First-principles data

We ran WC on orthorhombic ordered Ga0.2Al0.8N (Imm2, orthorhombic) (+0.5% uniaxial strain along [100]) and found that its calculated E_g^dir is 3.118 eV. We ran GW (G0W0@r2SCAN) on tetragonal Sr3Sc2O6 (I4/mmm, tetragonal) (on the lattice of Sr3Al2O6) and found that its calculated E_gap is 4.01 eV. We ran r2SCAN on rhombohedral Cu5Mg (R32, rhombohedral) and found that its atomic volume is 12.4 Å³/atom. We ran GW (G0W0@PBEsol) on trigonal Hf2SnS2Se4 (P3m1, trigonal) and found that its calculated E_gap is 1.06 eV. We ran HSE06+BSE on orthorhombic TeO2 (Fdd2, orthorhombic) (+4.5% shear strain between [100] and [010]) and found that its electron–hole binding energy of the lowest direct excitonic state is 0.691 eV, its photon energy of the first optically allowed exciton resonance is 4.457 eV and its n at 589 nm including e–h interaction is 2.304. In the lab, unstrained TeO2 (phase not stated) shows a refractive index of 2.26 (at 633 nm, circularly polarised light). We ran r2SCAN+D3(BJ)-ATM on triclinic Li2AlGaS3Se (P1, triclinic) and found that its hole eff. mass (directional harmonic avg.) is 0.684 m_0, its highest zone-center phonon frequency of the computed cell is 439.2 1/cm and its ΔH_mix relative to Li2Ga2S3Se (C2) and Li2Al2S3Se (C2) is 0.820 meV/atom. We ran r2SCAN+D3(BJ) on gray As (R-3m, rhombohedral) (-3% uniaxial strain along [11-20], other dimensions held) (remark: without LO-TO splitting) and found that its highest Γ-point phonon frequency is 259 1/cm. As measured, As (R-3m) has a highest zone-centre phonon of 256 cm⁻¹ (at room temperature, by Raman spectroscopy, on a single crystal). We ran r2SCAN on monoclinic Ir3Al5 (P2/m, monoclinic) and found that its atomic volume is 15.9 Å³/atom. When Sc2PbTiO6 (R3) (+2.4% biaxial strain in the (0001) plane) is calculated with PBEsol, the atomic volume is 12.6 Å³/atom. We ran PBEsol on tetragonal CsKMg2As2 (P4mm, tetragonal) (remark: doubtful) and found that its ⟨ε_∞⟩ is 7.191 and its long-wavelength refractive index n_∞ averaged over polarisation directions is 2.682. We ran PBEsol on tetragonal BaMg2Sb2 (I4/mmm, tetragonal) and found that its softest optical mode frequency at q = 0 (negative if unstable) is 54.01 1/cm, its orientation-averaged phonon thermal conductivity at 300 K is 1.712 W/(m·K), its lattice thermal conductivity perpendicular to the c axis at 300 K is 2.051 W/(m·K), its lattice thermal conductivity parallel to c (300 K) is 1.034 W/(m·K) and its orientation-averaged phonon thermal conductivity at 300 K for isotopically pure material is 1.804 W/(m·K). When rhombohedral Pb3SnTe4 (R-3m, rhombohedral) is calculated with GFN1-xTB (tight binding), the elastic stiffness c44 is 121.6 GPa, the ν_VRH is 0.276, the polycrystalline P-wave velocity is 4.346 km/s, the transverse elastic wave velocity in the polycrystal is 2.417 km/s and the Debye temperature Θ_D from the average sound velocity is 261.1 K. When rhombohedral La2CoNiO6 (R-3, rhombohedral) (+3.6% shear strain between [11-20] and [1-100]) is calculated with r2SCAN, the softest optical mode frequency at q = 0 (negative if unstable) is 63.58 1/cm. We ran HSE06+D3(BJ) on orthorhombic CN2OS2 (P212121, orthorhombic) (at 4 GPa) and found that its softest optical mode frequency at q = 0 (negative if unstable) is 64.79 1/cm. When L21 VRu2Ga is calculated with r2SCAN, the density of states N(E) averaged over approximately E_F ± 0.2 eV is 0.139 states/eV per atom. When BaEuIr2Ge6 (Amm2) is calculated with optPBE-vdW, the density of states N(E) averaged over approximately E_F ± 0.2 eV is 0.725 states/eV per atom, the spin polarization near the Fermi level is 45.51 % and the largest on-site spin moment is 6.512 Bohr magnetons. We ran PET-OMAD-S (machine-learned potential) on rhombohedral RbTlGe2Cl6 (R3, rhombohedral) and found that its elastic stiffness c44 is 7.47 GPa, its ν_VRH is 0.328, its polycrystalline P-wave velocity is 2.044 km/s, its transverse elastic wave velocity in the polycrystal is 1.035 km/s and its Debye temperature Θ_D from the average sound velocity is 112.8 K. We ran LDA on cubic MgPdTe (F-43m, cubic) and found that its density of states N(E) averaged over approximately E_F ± 0.2 eV is 0.104 states/eV per atom. We ran SevenNet-l3i5 (machine-learned potential) on MgZn2Se3 (Cmc21) and found that its atomic volume is 24.8 Å³/atom. When tetragonal Cs2InCl5 (I4mm, tetragonal) is calculated with PET-OMAD-S (machine-learned potential), the shear modulus (VRH average) is 4.30 GPa, the Young's modulus E in the Hill approximation is 11.30 GPa, the elastic stiffness c11 is 14.65 GPa, the elastic stiffness c12 is 6.76 GPa, the elastic stiffness c13 is 8.13 GPa and the elastic stiffness c33 is 15.36 GPa. We ran r2SCAN on monoclinic AuSbO2 (P21/m, monoclinic) and found that its atomic volume is 16.3 Å³/atom. We ran PET-OMat-S (machine-learned potential) on tetragonal Sr4Ir4AlCdSi2 (I4mm, tetragonal) (remark: without LO-TO splitting) and found that its highest Γ-point phonon frequency is 373 1/cm. When wurtzite AlN (P63mc) (+1.12% shear strain between [0001] and [11-20]) is calculated with B3LYP, the calculated E_g^dir is 6.214 eV. As measured, unstrained AlN (adamantine, P63mc) has a band gap of 6.2 eV (300 K). When trigonal InAl3SbAs3 (P3m1, trigonal) (-1.5% biaxial strain in the (10-10) plane) is calculated with PBEsol, the softest optical mode frequency at q = 0 (negative if unstable) is 32.95 1/cm.